IrRh3 (#221) was studied in GGA-PBEsol, where its density of states N(E) averaged over approximately E_F ± 0.2 eV equals 1.228 states/eV per atom, its average v_F equals 5.018 10⁵ m/s, its intraband plasma frequency ω_p (isotropic average) equals 9.506 eV and its direction-averaged ρλ equals 3.616 10⁻¹⁶ Ω m². In the lab, CaTiF6 (R-3m) shows a volume of 16.99 Å³/atom (diffraction). Within GGA-PBEsol, calcium hexafluorotitanate (#148) is found to have a volume per atom of 17.4 Å³/atom. Within M08-HX, AlGaN4Sc2 (#123) (at 7.5 GPa) is found to have a calculated band gap E_g of 4.74 eV. Within GGA-PBEsol, MgS3SeZn3 (#160) is found to have a heat of formation of -0.92 eV per atom. Within PET-OMAD-S (machine-learned potential), CaGaPdZn (#160) is found to have a G_H of 24.72 GPa, a Young's modulus (Voigt–Reuss–Hill average) of 64.80 GPa, an elastic stiffness coefficient c11 of 136.4 GPa, an elastic stiffness coefficient c12 of 80.38 GPa, an elastic stiffness coefficient c13 of 27.32 GPa and an elastic stiffness coefficient c33 of 54.41 GPa. AgSSeY (#35) was studied in PET-MAD-S 1.6 (machine-learned potential) (remark: without LO-TO splitting), where its highest optical phonon frequency at Γ equals 301 cm⁻¹. Hf2SnSe6 (P-3m1) was studied in HSE06+D3, where its calculated direct band gap equals 1.819 eV. Within HSE, cadmium(II) oxide (#87) (+3.6% uniaxial strain along [100], other dimensions held) is found to have an average nearest-neighbor distance of 2.156 Å, a shortest Cd nearest-neighbour distance of 2.148 Å and a d_max from Cd to its first coordination shell of 2.273 Å.